Within r²SCAN+U, Ni3Cu2O5 (space group C2/m, no. 12) is found to have a largest atom-resolved magnetic moment of 1.65 μ_B, a volume magnetization μ0M of 0.00 T and an energy of the lowest non-ferromagnetic order relative to the ferromagnetic state of -60 meV per magnetic atom.
Within r²SCAN, Ni2Co3Fe5 (space group R-3m, no. 166) is found to have a largest atom-resolved magnetic moment of 3.09 μ_B, a volume magnetization μ0M of 2.26 T, an unsigned degree of spin polarisation at EF of 79 % and an energy of the lowest non-ferromagnetic order relative to the ferromagnetic state of 84 meV per magnetic atom.
Cs3RbO6 (space group R-3c, no. 167) was studied in r²SCAN+rVV10 (remark: the magnetic order is undecided), where its largest atom-resolved magnetic moment equals 0.23 μ_B, its volume magnetization μ0M equals 0.11 T, its unsigned degree of spin polarisation at EF equals 100 % and its energy of the lowest non-ferromagnetic order relative to the ferromagnetic state equals 2 meV per magnetic atom.
Within r²SCAN+rVV10, WBaC2 (space group P1, no. 1) (remark: the magnetic order is undecided) is found to have a largest atom-resolved magnetic moment of 0.13 μ_B, a volume magnetization μ0M of 0.00 T and an unsigned degree of spin polarisation at EF of 13 %.
Ni2YF7 (space group P2_1/c, no. 14) was studied in r²SCAN+U, where its largest atom-resolved magnetic moment equals 1.75 μ_B, its volume magnetization μ0M equals 0.00 T and its energy of the lowest non-ferromagnetic order relative to the ferromagnetic state equals -18 meV per magnetic atom.
Within r²SCAN+U, TiNi2BaO6 (space group P1, no. 1) is found to have a largest atom-resolved magnetic moment of 1.68 μ_B and a volume magnetization μ0M of 0.00 T.
YC (space group Cmc2_1, no. 36) was studied in r²SCAN+rVV10, where its largest atom-resolved magnetic moment equals 0.07 μ_B, its volume magnetization μ0M equals 0.00 T, its unsigned degree of spin polarisation at EF equals 0.00 % and its energy of the lowest non-ferromagnetic order relative to the ferromagnetic state equals -4 meV per magnetic atom.
Within r²SCAN, Sn7Fe5 (space group I4mm, no. 107) is found to have a largest atom-resolved magnetic moment of 2.64 μ_B, a volume magnetization μ0M of 0.00 T, an unsigned degree of spin polarisation at EF of 0.00 % and an energy of the lowest non-ferromagnetic order relative to the ferromagnetic state of -10 meV per magnetic atom.
Be4Mn4Nb3Sc (space group Pmm2, no. 25) was studied in r²SCAN, where its largest atom-resolved magnetic moment equals 2.85 μ_B, its volume magnetization μ0M equals 0.00 T and its unsigned degree of spin polarisation at EF equals 0.00 %.
Within r²SCAN, RuSiO4 (space group P-421m) is found to have a largest atom-resolved magnetic moment of 0.96 μ_B, a volume magnetization μ0M of 0.00 T and an energy of the lowest non-ferromagnetic order relative to the ferromagnetic state of -159 meV per magnetic atom.
Within r²SCANh, CrNa3F5 (space group Cm, no. 8) is found to have a largest atom-resolved magnetic moment of 3.12 μ_B, a volume magnetization μ0M of 0.00 T and an energy of the lowest non-ferromagnetic order relative to the ferromagnetic state of -16 meV per magnetic atom.
Within r²SCAN, ScTiPt2 (space group I4/mmm) is found to have a largest atom-resolved magnetic moment of 0.61 μ_B, a volume magnetization μ0M of 0.00 T, an unsigned degree of spin polarisation at EF of 0.00 % and an energy of the lowest non-ferromagnetic order relative to the ferromagnetic state of -8 meV per magnetic atom.
Mn2Ca2LiP3 (space group Cmcm, no. 63) was studied in r²SCAN, where its largest atom-resolved magnetic moment equals 3.74 μ_B, its volume magnetization μ0M equals 0.00 T and its energy of the lowest non-ferromagnetic order relative to the ferromagnetic state equals -375.4 meV per magnetic atom.
Within r²SCAN, MnLiTe2 (space group P-31m, no. 162) is found to have a largest atom-resolved magnetic moment of 4.30 μ_B, a volume magnetization μ0M of 0.50 T, an unsigned degree of spin polarisation at EF of 90 % and an energy of the lowest non-ferromagnetic order relative to the ferromagnetic state of 79.5 meV per magnetic atom.
PdFe2S4 (space group Imma, no. 74) was studied in HSE06+D3 (remark: the magnetic order is undecided), where its largest atom-resolved magnetic moment equals 3.51 μ_B.
AlFeTc2 (space group P4/mmm, no. 123) was studied in r²SCAN, where its largest atom-resolved magnetic moment equals 2.69 μ_B, its volume magnetization μ0M equals 0.00 T, its unsigned degree of spin polarisation at EF equals 0.00 % and its energy of the lowest non-ferromagnetic order relative to the ferromagnetic state equals -29 meV per magnetic atom.
Sc3FeCu2O7 (space group R3m, no. 160) was studied in r²SCAN+U, where its largest atom-resolved magnetic moment equals 3.78 μ_B, its volume magnetization μ0M equals 0.00 T and its energy of the lowest non-ferromagnetic order relative to the ferromagnetic state equals -242 meV per magnetic atom.
Within r²SCAN+rVV10, Al2Mn5K3O14 (space group Cm, no. 8) is found to have a largest atom-resolved magnetic moment of 3.24 μ_B, a volume magnetization μ0M of 0.00 T and an energy of the lowest non-ferromagnetic order relative to the ferromagnetic state of -7 meV per magnetic atom.
Within r²SCAN+U, Mo3ScO6 (space group Ia-3, no. 206) is found to have a largest atom-resolved magnetic moment of 1.72 μ_B, a volume magnetization μ0M of 0.00 T and an energy of the lowest non-ferromagnetic order relative to the ferromagnetic state of -46 meV per magnetic atom.
U2TiC2 (space group Cmce) was studied in r²SCAN, where its largest atom-resolved magnetic moment equals 0.56 μ_B, its volume magnetization μ0M equals 0.00 T, its unsigned degree of spin polarisation at EF equals 0.00 % and its energy of the lowest non-ferromagnetic order relative to the ferromagnetic state equals -5 meV per magnetic atom.
Within r²SCAN, Mn3Ti5N5 (space group P4/mmm) is found to have a largest atom-resolved magnetic moment of 3.75 μ_B, a volume magnetization μ0M of 0.00 T, an unsigned degree of spin polarisation at EF of 0.00 % and an energy of the lowest non-ferromagnetic order relative to the ferromagnetic state of -101 meV per magnetic atom.
Within r²SCAN+rVV10, FeTlO3 (space group P6_3/mmc, no. 194) is found to have a largest atom-resolved magnetic moment of 3.70 μ_B, a volume magnetization μ0M of 0.00 T and an energy of the lowest non-ferromagnetic order relative to the ferromagnetic state of -235 meV per magnetic atom.
Within r²SCAN, FeV (space group Fd-3m, no. 227) is found to have a largest atom-resolved magnetic moment of 2.37 μ_B, a volume magnetization μ0M of 0.47 T and an unsigned degree of spin polarisation at EF of 68 %. Experimentally, FeV (Pm-3m) has an ordered moment of 0.9 μB (for Fe, ordered alloy, sublattice average, slight atomic disorder, neutron diffraction). Experimentally, FeV (Pm-3m) has a saturation moment per atom of 0.41 μB (saturation magnetisation).
TiZrO3 (space group Pca2_1, no. 29) was studied in r²SCAN+U, where its largest atom-resolved magnetic moment equals 0.82 μ_B and its volume magnetization μ0M equals 0.00 T.
MnIr2O5 (space group P63/mmc) was studied in r²SCAN+U, where its largest atom-resolved magnetic moment equals 3.16 μ_B, its volume magnetization μ0M equals 0.00 T, its unsigned degree of spin polarisation at EF equals 0.00 % and its energy of the lowest non-ferromagnetic order relative to the ferromagnetic state equals -38 meV per magnetic atom.
InNiTlI6 (space group P-1, no. 2) was studied in r²SCAN+U+rVV10 (remark: the magnetic order is undecided), where its largest atom-resolved magnetic moment equals 1.52 μ_B, its volume magnetization μ0M equals 0.06 T and its energy of the lowest non-ferromagnetic order relative to the ferromagnetic state equals -1 meV per magnetic atom.
Within r²SCAN, GaMo3N5 (space group Cmcm) (remark: the magnetic order is undecided) is found to have a largest atom-resolved magnetic moment of 0.95 μ_B, a volume magnetization μ0M of 0.00 T, an unsigned degree of spin polarisation at EF of 0.00 % and an energy of the lowest non-ferromagnetic order relative to the ferromagnetic state of -4 meV per magnetic atom.
Ni2BaSiO6 (space group C2/m, no. 12) was studied in r²SCAN+U (remark: the magnetic order is undecided), where its largest atom-resolved magnetic moment equals 1.67 μ_B, its volume magnetization μ0M equals 0.10 T, its unsigned degree of spin polarisation at EF equals 8 % and its energy of the lowest non-ferromagnetic order relative to the ferromagnetic state equals 0.0 meV per magnetic atom.
Within r²SCAN, CrVGe2 (space group P2_1/c, no. 14) is found to have a largest atom-resolved magnetic moment of 2.40 μ_B, a volume magnetization μ0M of 0.00 T and an unsigned degree of spin polarisation at EF of 0.00 %.
Within HSE06, Ag2NaF6 (space group C2/c, no. 15) is found to have a largest atom-resolved magnetic moment of 0.55 μ_B, a volume magnetization μ0M of 0.00 T and an energy of the lowest non-ferromagnetic order relative to the ferromagnetic state of -1 meV per magnetic atom.
Within r²SCAN, CrS2 (space group Fd-3m, no. 227) is found to have a largest atom-resolved magnetic moment of 2.46 μ_B, a volume magnetization μ0M of 0.45 T, an unsigned degree of spin polarisation at EF of 78 % and an energy of the lowest non-ferromagnetic order relative to the ferromagnetic state of 69 meV per magnetic atom.
Within PBEsol, Ni2CoFeB2 (space group P-42m, no. 111) (remark: the magnetic order is undecided) is found to have a largest atom-resolved magnetic moment of 1.61 μ_B, a volume magnetization μ0M of 0.65 T, an unsigned degree of spin polarisation at EF of 28 % and an energy of the lowest non-ferromagnetic order relative to the ferromagnetic state of 1 meV per magnetic atom.